Computed values

monoclinic Sn$_3$Tl$_7$ (C2/m, monoclinic) by SevenNet-0 (machine-learned potential) (remark: doubtful: it relaxed to a cell whose proportions differ from the given one's by over 8%) → average volume per atom 31 A^3/atom
trigonal Ga$_3$InP$_3$Sb (P3m1, trigonal), ε$_{biax}$ = -1.6% in the (11$\bar{2}$0) plane by optPBE-vdW → average volume per atom 24 A^3/atom
trigonal AsSeCl (P3m1, trigonal), P = 2 GPa by PET-MAD-S 1.6+D3(BJ) (machine-learned potential) → average volume per atom 22 A^3/atom
tetragonal beryllium dihydride (I$\bar{4}$2d, tetragonal), -1.2% [100] uniaxial strain by optB86b-vdW → average volume per atom 8 A^3/atom [measured: unstrained BeH2 (Ibam): volume 8.09 Å³/atom (diffraction)]
cubic PdMo$_3$ (Pm$\bar{3}$n, cubic) by r2SCAN meta-GGA → average volume per atom 15 A^3/atom
ScMgPt2Al (I-4m2) by DFT-LDA → average volume per atom 17 A^3/atom
triclinic Nb$_2$O$_2$IBr$_3$ (P1, triclinic), +2% [010] uniaxial strain by optB88-vdW → average volume per atom 24 A^3/atom
V5RuGe2 (P-4m2) by r2SCAN+SOC → average volume per atom 13 A^3/atom
vacancy-ordered double perovskite Cs2TeBr6 (Fm-3m) by PBEsol+D3(BJ) → average volume per atom 32 A^3/atom [measured: volume 35.71 Å³/atom (diffraction)]
rhombohedral SnGe$_4$ (R3m, rhombohedral) by CHGNet 0.3.0 (machine-learned potential) → average volume per atom 26 A^3/atom
tetragonal In$_2$CdSiN$_4$ (I$\bar{4}$2m, tetragonal) by GGA-PBEsol → average volume per atom 14 A^3/atom
orthorhombic Ag$_2$SiTe$_3$ (Cmc2$_1$, orthorhombic) by DFT-LDA → average volume per atom 29 A^3/atom
tetragonal beryllium sulphide (P4$_2$/mnm, tetragonal) by B1WC → average volume per atom 15 A^3/atom
AgPt2Cu (Pmmm) by r2SCAN meta-GGA → average volume per atom 15 A^3/atom
tetragonal CdZnAg$_2$ (I$\bar{4}$m2, tetragonal) by SOGGA11 → average volume per atom 19 A^3/atom
monoclinic strontium triarsenide (C2/m, monoclinic) by HSE06 hybrid DFT → average volume per atom 25 A^3/atom
BiF3 (Cmcm) by DFT-LDA → average volume per atom 13 A^3/atom [measured: BiF3 (Fm-3m): volume 12.10 Å³/atom (295 K, diffraction)]
face-centered cubic metallic rhodium by SCAN+rVV10 → average volume per atom 13 A^3/atom [measured: volume 13.75 Å³/atom (diffraction)]
tetragonal InV$_2$Nb (P4/mmm, tetragonal) by r2SCAN+rVV10 → average volume per atom 16 A^3/atom
orthorhombic InAgSr (Imm2, orthorhombic) by GGA-PBEsol → average volume per atom 26 A^3/atom
rhombohedral ZrAg$_2$Cl$_6$ (R$\bar{3}$, rhombohedral), ε$_{biax}$ = -2% in the (0001) plane by r2SCAN+D3(BJ) → average volume per atom 24 A^3/atom
cubic zinc(II) oxide (F$\bar{4}$3m, cubic), -2.4% [001] uniaxial strain by DFT-LDA → average volume per atom 11 A^3/atom [measured: unstrained ZnO (P63mc): volume 11.90 Å³/atom (298 K, diffraction)]
Pt3Zn (P4/mmm) by BEEF-vdW → average volume per atom 15 A^3/atom [measured: Pt3Zn (Pm-3m): volume 14.75 Å³/atom (diffraction)]
monoclinic SnZn$_2$Te$_2$Se$_2$ (P2, monoclinic) by r2SCAN meta-GGA → average volume per atom 29 A^3/atom